## AuPdV<sub>2</sub>S<sub>4</sub> [P312]
PET-MAD-S 1.6 (machine-learned potential) results
polycrystalline transverse sound velocity: 2.771 km s⁻¹
Debye temperature from elastic constants: 362.8 K

## BiCuCa [F-43m]
PBEsol results
polycrystalline transverse sound velocity: 2.167 km s⁻¹
Debye temperature from elastic constants: 249.1 K

## Cs3KAg2As2 [Pm]
HSE06 results
polycrystalline transverse sound velocity: 1.197 km s⁻¹
Debye temperature from elastic constants: 120.8 K

## AgSrAs [I4<sub>1</sub>md]
HSE06 results
polycrystalline transverse sound velocity: 2.040 km s⁻¹
Debye temperature from elastic constants: 229.9 K
measured: AgSrAs (P63/mmc): Debye temperature 220 K (single crystal, calorimetric, low-temperature Cp/T fit with T^3 and T^5 terms)

## RbGaP [C2/m]
r²SCAN results
polycrystalline transverse sound velocity: 2.272 km s⁻¹
Debye temperature from elastic constants: 254.1 K

## Co3AgAl4 [P3m1]
rVV10 results
polycrystalline transverse sound velocity: 2.536 km s⁻¹
Debye temperature from elastic constants: 352.3 K

## Pt<sub>9</sub>FeCr<sub>2</sub> [P4/mmm]
PBEsol results
polycrystalline transverse sound velocity: 2.430 km s⁻¹
Debye temperature from elastic constants: 332.8 K

## Pt<sub>5</sub>Fe<sub>3</sub>Mn<sub>2</sub> [P4/mmm]
PBEsol results
remark: not the ground state
polycrystalline transverse sound velocity: 2.501 km s⁻¹
Debye temperature from elastic constants: 347.2 K

## ZrMnNi6 [P4/mmm]
PBEsol results
polycrystalline transverse sound velocity: 3.185 km s⁻¹
Debye temperature from elastic constants: 466.4 K

## Ta2Co2AlAs [Ama2]
MACE-MPA-0 (machine-learned potential) results
polycrystalline transverse sound velocity: 2.183 km s⁻¹
Debye temperature from elastic constants: 293.2 K

## Al5P2AsSb2 [R3m], R3m order with 21% unlike pairs
PET-MAD-S 1.6 (machine-learned potential) results
polycrystalline transverse sound velocity: 3.198 km s⁻¹
Debye temperature from elastic constants: 365.0 K

## Sc<sub>3</sub>SiSe<sub>2</sub> [C2/m], C2/m configuration
MACE-MPA-0 (machine-learned potential) results
polycrystalline transverse sound velocity: 3.485 km s⁻¹
Debye temperature from elastic constants: 417.5 K

## Mn<sub>3</sub>PdPt<sub>2</sub> [P3m1]
r²SCAN results
remark: not the ground state
polycrystalline transverse sound velocity: 1.968 km s⁻¹
Debye temperature from elastic constants: 265.4 K

## CrCoPd6 [P4/mmm]
PBEsol results
remark: not the ground state
polycrystalline transverse sound velocity: 2.598 km s⁻¹
Debye temperature from elastic constants: 360.0 K

## CoTa [P2<sub>1</sub>/m]
PBEsol results
remark: doubtful: it relaxed to a cell whose proportions differ from the given one's by over 8%
polycrystalline transverse sound velocity: 2.580 km s⁻¹
Debye temperature from elastic constants: 358.1 K

## PbBa<sub>3</sub>O<sub>4</sub> [Cmmm]
PBEsol results
polycrystalline transverse sound velocity: 2.306 km s⁻¹
Debye temperature from elastic constants: 283.5 K